Crystal, Space group, Case, Theory, Remark, Result, lab value
monoclinic SnMg2SiO6, "Cc, #9", -, MACE-MPA-0 (machine-learned potential), -, Hill-averaged shear modulus GH 48.04 GPa; VRH-averaged elastic modulus E 120.7 GPa; VRH Poisson's ratio 0.257; aggregate compressional wave velocity VP 6.031 km/s; isotropic aggregate VS 3.451 km/s; ΘD (elastic) 498.7 K, -
Sc2YAl3O9, Cmmm, -, GGA-PBE, -, V/N 10 Å3/atom, -
AlGa2N3, Imm2, +0.5% biaxial strain in the (001) plane, r²SCAN, -, "orientationally averaged electronic relative permittivity εr,∞ 5.025; n_avg (long-wavelength limit, mean over directions) 2.242", -
orthorhombic PbIn3, "Cmmm, #65", -, GGA-PBE, -, electronic density of states near the Fermi level (within about 0.2 eV) 0.424 states/eV per atom; average electron speed at the Fermi level 11.12 10⁵ m/s, -
cinnabar (mercuric sulfide), "P3_221, #154", -3% biaxial strain parallel to (0001), r²SCAN, -, electron effective mass m* 0.53 m₀, "unstrained HgS (β, F-43m): electron mass 0.028 m_e"
orthorhombic Sn4WTi, "Fdd2, #43", +3% biaxial strain parallel to (001), PET-MAD-S 1.6 (machine-learned potential), -, E_strain 18.96 meV atom⁻¹; mean in-plane stress (negative in compression) 4.550 GPa, -
trigonal ordered Cd0.5Zn0.5S, "P3m1, #156", -, GGA-PBE, -, softest optical mode frequency at q = 0 (negative if unstable) 53.12 cm^-1, -
orthorhombic Ni8FeMn7, "Fmmm, #69", under uniaxial strain of +1% in the [100] direction, GGA-PBE, -, net magnetic moment μ 2.2 Bohr magnetons per atom, -
MoC, P63mc, -, GGA-PBEsol, -, density 7.660 g/cm³; average nearest-neighbour interatomic distance 2.041 Å; lattice parameter a 3.529 Å; length of lattice vector c 8.682 Å; average of the 4 shortest interatomic distances from the Mo site 2.057 Å, MoC (hexagonal): density 9.06 g/cm³
cubic SrSnO3, Pm-3m, -, LDA (VWN), doubtful, reciprocal of the direction-averaged inverse hole effective mass 0.986 m₀, -
monoclinic GeSi2N4, "P2_1/m, #11", +1% biaxial strain parallel to (010), GFN1-xTB (tight binding), -, theoretical band-gap energy 3.4 eV, -
BAlNP, R3m, "+2% biaxial strain in the (0001) plane, other dimensions held", HSE06@PBE, -, theoretical band-gap energy 1.8 eV, -
triclinic V4BiLiO12, "P-1, #2", under an applied pressure of 2.5 GPa, LAK, -, theoretical minimum direct band gap 1.838 eV, -
Ru2CoNiSi8, Cm, -, GGA-PBEsol, -, "lattice parameter a 12.45 Å; b-axis length 3.763 Å; length of lattice vector c 6.979 Å; density 5.549 g/cm³; average nearest-neighbour interatomic distance 2.312 Å; ∠(a, c) of the conventional cell 94.96 °", -
orthorhombic tantala, "Cmmm, #65", under an applied pressure of 2.5 GPa, GGA-PBEsol, -, "softest optical mode frequency at q = 0 (negative if unstable) 17.61 cm^-1; orientationally averaged electronic relative permittivity εr,∞ 5.470", Ta2O5 (phase not stated) at ambient pressure: electronic permittivity 4.84 (refractive index squared)
cubic Ni2FeO4, "Fd-3m, #227", +1% biaxial strain parallel to (001), GGA-PBEsol, doubtful, electronic density of states near the Fermi level (within about 0.4 eV) 0.765 states/eV per atom; E_strain 0.559 meV atom⁻¹; mean in-plane stress (negative in compression) 1.138 GPa, -
α-Si3N4, P31c, -2.25% biaxial strain in the (0001) plane, MACE-MPA-0 (machine-learned potential), -, V/N 10 Å3/atom, unstrained Si3N4 (P31c): volume 10.49 Å³/atom (diffraction)
orthorhombic HgMg3STe3, "Pmm2, #25", under uniaxial strain of +1% in the [100] direction, GGA-PBEsol, -, "reciprocal of the direction-averaged inverse hole effective mass 0.317 m₀; E_strain 0.342 meV atom⁻¹; uniaxial stress (+ tensile, − compressive) 0.354 GPa", -
hexagonal NbTa2C3, "P-62c, #190", using the Ta2NbN3 cell parameters, r²SCAN, -, electronic density of states near the Fermi level (within about 0.4 eV) 0.523 states/eV per atom, -
tetragonal TaGaBa2N4, "P4mm, #99", -, MACE-MPA-0+D3(BJ) (machine-learned potential), -, elastic constant C44 34.28 GPa, -
tetragonal CoFeBaAs2, "I-4m2, #119", "+2% equibiaxial strain in (001), other strain components zero", GGA-PBE, -, electronic density of states near the Fermi level (within about 0.2 eV) 0.621 states/eV per atom; E_strain 9.220 meV atom⁻¹; mean in-plane stress (negative in compression) 3.602 GPa, -
trigonal Ga6In2Te3Se5, "P3m1, #156", under an applied pressure of 1 GPa, PBE+D3(BJ), -, theoretical minimum direct band gap 0.317 eV, -
stannite CdCu2SiTe4, -, under an applied pressure of 8 GPa, r²SCAN, -, V/N 25 Å3/atom, -
TiNbGe2, Cmmm, at 2.5 GPa, GGA-PBE, -, V/N 16 Å3/atom, -
CdZn3SeTe3, P3m1, at 1.5 GPa, GGA-PBE, -, V/N 29 Å3/atom, -
hexagonal TaSiC2, "P6_3mc, #186", -, WC, -, electronic density of states near the Fermi level (within about 0.2 eV) 0.344 states/eV per atom, -
monoclinic TiWHf2O8, "C2/m, #12", -, GGA-PBE, doubtful, electronic density of states near the Fermi level (within about 0.4 eV) 0.534 states/eV per atom, -
rhombohedral Sn2CdMgO6, "R3, #146", -0.75% biaxial strain parallel to (10-10), PBEsol+D3, -, reciprocal of the direction-averaged inverse hole effective mass 2.164 m₀, -
cubic AgAs3, "Pm-3m, #221", -, GGA-PBE, doubtful, average electron speed at the Fermi level 6.464 10⁵ m/s, -
rhombohedral Mg2PI, "R3m, #160", -, PBE+D3(BJ), -, density 2.951 g/cm³; average nearest-neighbour interatomic distance 2.534 Å; lattice parameter a 4.285 Å; length of lattice vector c 21.92 Å; average of the 3 shortest interatomic distances from the I site 2.903 Å, -
monoclinic HfSSe, "P2/m, #10", +2.25% biaxial strain parallel to (100), PET-OMat-S+D3(BJ) (machine-learned potential), -, E_strain 10.64 meV atom⁻¹; mean in-plane stress (negative in compression) 3.178 GPa, -
monoclinic NiPt2TiSi4, "Pm, #6", +0.8% biaxial strain parallel to (010), GGA-PBE, -, electronic density of states near the Fermi level (within about 0.2 eV) 0.597 states/eV per atom; E_strain 0.983 meV atom⁻¹; mean in-plane stress (negative in compression) 1.348 GPa, -